crystal; space group; system; measured; functional; remark; result
Ir3RuHo2; No. 194; (10-10) face; -; r²SCAN; -; surface energy γ 2.2 J/m²
Ag2BeSiTe4; I-4; -; -; HSE06 with spin-orbit coupling where it matters, averaged at 300 K, over all directions; -; average hole effective mass (HSE06) 0.40 mₑ
V32C15N; No. 5; ISPIN = 1; -; r²SCAN; -; ΔH_f -0.6 eV/atom
Ag2HgSnSe3S; Cm; -; -; r²SCAN+rVV10; -; "calculated density 6.27 g/cm^3; energy above the convex hull of competing phases 24 meV per atom; cohesive energy (E_coh) 2.98 eV/atom"
HfCdO3; No. 148; -; -; HSE06; -; "computed minimum direct band gap 4.75 eV; computed E_g^SOC 4.57 eV"
D022 Al3Nb; No. 139; (112) face; -; r²SCAN+rVV10; -; workfunction 4.4 eV
NiMg6; No. 2; (122) face, ISPIN = 1; -; r²SCAN; -; surface energy γ 0.8 J/m²
CNSOF5; Pnma; (031) surface; -; r²SCAN+rVV10; -; surface energy γ 0.1 J/m²
Sc2SiS; No. 63; -; -; r²SCAN; -; "shear modulus μ 71 GPa; Young's modulus E 173 GPa"
Zn2Sr2As3; No. 12; -; volume 23.86 Å³/atom (173 K, diffraction); r²SCAN; -; V/N 24 Å^3/atom
AlFeCa3Si3O12; No. 206; -; -; r²SCAN+U (on a learned potential's structures, which DFT didn't relax again where its forces were small, with any size correction from that potential's own relaxations); -; copper interstitial migration energy along the most favorable pathway 0.273 eV
GaZn2O2N; No. 36; Be_i; -; a hydrogen-like model (on r²SCAN's band mass); a hydrogen-like estimate; "defect donor level below the conduction band edge 0.03 eV; depth of the defect's deepest level from the nearer band edge 0.11 eV"
Ag2CdSiTeS3; Cm; -; -; DD-RSH-CAM with spin-orbit coupling; -; offset of the lowest direct gap above the band gap calculated with DD-RSH-CAM 0.20 eV
Hf2NiP; P21/m; (100) surface, no spin; -; r²SCAN; -; workfunction 4.3 eV
Pd4B; No. 15; (001) face; -; RPBE; -; surface energy γ 1.1 J/m²
Pd8Fe; No. 139; -; -; r²SCAN; -; "elongation of the Wulff polyhedron 1.04; Wulff shape flatness 1; Wulff area fraction of the main facet family 56 %; Wulff-averaged surface energy 1.646 J/m²; nanoparticle formation energy (size 5 nm) 0.089 eV/atom; sphericity (Wulff construction) 0.94"